- NaAgIn2Te4 in I-4: DFT-HSE06 calculated smallest valence-to-conduction band separation at the same k-point 1.48 eV
- Rb9Ni8O17 in P1: r2SCAN+U D_calc 3.78 g/cm³, ΔE vs. competing phases 52 meV per atom
- NaTaSb2O6 in P-31c: DFT-r2SCAN rigidity modulus 17.8 GPa, Young modulus 43 GPa
- CaAuP in P63/mmc: HSE06 with spin-orbit coupling calculated bandgap energy 0.0 eV
- K3WN3 in C2/m: DFT-r2SCAN atomic volume 20 Å^3/atom
- Mg2CoH5 in P4/nmm: r2SCAN+rVV10 atomic volume 8 Å^3/atom
- EuSi(PO4)2 in P-3: DFT-r2SCAN (remark: the magnetic order is undecided) maximum local magnetic moment 6.88 μ_B, saturation magnetisation μ_0M_s 0.60 T, energy advantage of parallel spin alignment over the best alternative arrangement 0.0 meV per magnetic atom
- MgMn2O4 in Imma: r2SCAN+U maximum local magnetic moment 3.92 μ_B, saturation magnetisation μ_0M_s 0.00 T, energy advantage of parallel spin alignment over the best alternative arrangement -13 meV per magnetic atom [experiment: MgMn2O4 (phase not stated): saturation moment per atom 0.029 μB (4.2 K, approximate)]
- FeNbN2 in P63/mmc: DFT-r2SCAN atomic volume 10 Å^3/atom
- ordered BeTe0.25Se0.75 in I-42m: HSEsol net magnetic moment μ 0.0 μ_B/atom
- Th2(CN2)N2 in P-3m1: DFT-r2SCAN formation enthalpy -1.5 eV per atom
- InOsTcO6 in P-421m: DFT-r2SCAN max. AM spin splitting 0.41 eV, average altermagnetic spin splitting 0.086 eV, altermagnetic (AM) stabilisation energy ΔE = min(E_non-AM) − min(EAM) 41.9 meV per magnetic atom
- GdNb4Ge in Cmcm: DFT-r2SCAN rigidity modulus 49 GPa, Young modulus 131 GPa
- TiTaNi4 in P4/mmm: DFT-r2SCAN net magnetic moment μ 0.0 μ_B/atom
- LiNi3Si in R3m: DFT-r2SCAN net magnetic moment μ 0.0 μ_B/atom
- CuNbTe2 in P63mc: r2SCAN+rVV10 atomic volume 23 Å^3/atom
- MgCdSn in F-43m: DFT-r2SCAN net magnetic moment μ 0.0 μ_B/atom
- filled skutterudite NpFe4P12: DFT-r2SCAN D_calc 5.95 g/cm³, ΔE vs. competing phases -46 meV per atom, cohesive energy of the solid 4.31 eV per atom
- fergusonite LuNbO4: r2SCANh calculated smallest valence-to-conduction band separation at the same k-point 5.13 eV, D_calc 7.78 g/cm³, ΔE vs. competing phases -107 meV per atom
- La9Mn2I8 in P-3m1: DFT-r2SCAN formation enthalpy -1.1 eV per atom
- CsLi2CoH6 in Cmmm: DFT-PBE formation enthalpy -0.3 eV per atom
- TiRh2Be in P4/mmm: DFT-r2SCAN D_calc 8.57 g/cm³, ΔE vs. competing phases 47 meV per atom, cohesive energy of the solid 5.65 eV per atom, total density of states (TDOS) at EF 0.27 per eV per atom
- CrP2O6 in C2, double counting: following, kelvin: 600: PBEsol+DMFT at 600 K, paramagnetic largest dynamically screened local magnetic moment along a single axis in the paramagnetic phase (DMFT) 3.9 μ_B, largest instantaneous local magnetic moment along one axis from DMFT 3.97 μ_B
- CrNiAs in P4/nmm: DFT-PBE net magnetic moment μ 1.0 μ_B/atom [experiment: CrNiAs (P-62m): net moment 0.37 μB/atom (at 4.2 K, from magnetisation, by an Arrott plot, on a polycrystal)]